According to HSE06 hybrid DFT, GeS [P42/mnm] has a calculated least direct gap of 0.44 eV, a calculated band gap with spin-orbit coupling of 0.43 eV and a calculated least direct gap with spin-orbit coupling of 0.43 eV. When GeS (Pnma) is measured, the smallest direct gap is 1.59 eV (single crystal, 295 K, photoreflectance). When GeS (orthorhombic, Pnma) is measured, the band gap is 1.8 eV.

At the r2SCAN meta-GGA level, Ga₅CuLa [P4/mmm] shows a width of hyperbolic range of 0.00 eV and a mean interband ε2 from 800 to 2500 nm of 53.